Calculated properties

With LDA, we obtain for Nb2Co3NiSi4 [P-4m2] a density of states N(E) averaged over approximately E_F ± 0.2 eV of 0.598 states/eV per atom, a VRH shear modulus G of 110.1 GPa, a VRH-averaged elastic modulus E of 285.0 GPa, a C11 of 349.2 GPa, a C12 of 165.1 GPa and a C13 of 166.3 GPa.
With RS-DDH, we obtain for rhombohedral C12H12CrO6 [R3, No. 146] (pressurized to 0.5 GPa) a computed direct band gap of 5.835 eV.
Calculations on beta-dimagnesium silicide with PBEsol (remark: doubtful: the gap is so narrow that the bands may be crossed or inverted) yield a computed direct band gap of 1.892 eV. As measured, it has a smallest direct gap of 2.17 eV (roughly, at 77 K, by reflectivity).
With PBEsol, we obtain for orthorhombic Al5Ni2Rh [Imm2, No. 44] an E_form of -0.51 eV/atom.
Calculations on orthorhombic ordered Ba0.5Sr0.5PbZnN2 [Amm2, No. 38] with HSE06 yield a computed direct band gap of 1.017 eV.
Calculations on trigonal Cl6CsIrNi [P312, No. 149] with PBEsol yield a mass density of 3.932 g/cc, a mean nearest-neighbor separation of 2.457 Å, an a of 6.110 Å, a lattice parameter c of 7.793 Å and an avg. NN distance at the Ni site (6 neighbors) of 2.369 Å.
With PET-MAD-S 1.6 (machine-learned potential), we obtain for hexagonal tungsten monocarbide a volume of 10.5 A^3/atom. As measured, WC (P-6m2) has a volume of 10.38 Å³/atom (diffraction).
Calculations on rhombohedral ordered Hf0.75Ti0.25O2 [R-3m, No. 166] (pressurized to 15 GPa) with PBEsol yield a computed direct band gap of 2.155 eV.
Calculations on trigonal BaBr6LaNa [P3, No. 143] (biaxial ε_∥ = +1%, (0001) plane) with r2SCAN+D4 (remark: doubtful) yield a directional harmonic mean hole mass ⟨1/m_h*⟩⁻¹ of 1.956 m0.
Calculations on ScAgZn2 [Fm-3m] with HSE12s yield a density of states N(E) averaged over approximately E_F ± 0.2 eV of 0.298 states/eV per atom and a Fermi-surface average of v_F of 7.313 10⁵ m/s.
Calculations on trigonal Pt3S3Se2Te [P3m1, No. 156] (-3% (0001) biaxial strain, out-of-plane dimension fixed) with rev-vdW-DF2 yield a density of states N(E) averaged over approximately E_F ± 0.2 eV of 0.270 states/eV per atom, a strain energy per atom of 29.26 meV per atom and an average in-plane stress (tensile positive) of -8.306 GPa.
With BEEF-vdW, we obtain for Sr3Mg2Li2As4 [P-3m1] a directional harmonic mean hole mass ⟨1/m_h*⟩⁻¹ of 0.310 m0.